Computed values

We ran r2SCAN+rVV10 on columbite TiO2 and found that its volume is 10.2 Å³/atom. In the lab, TiO2 (P42/mnm) shows a volume of 10.41 Å³/atom (diffraction).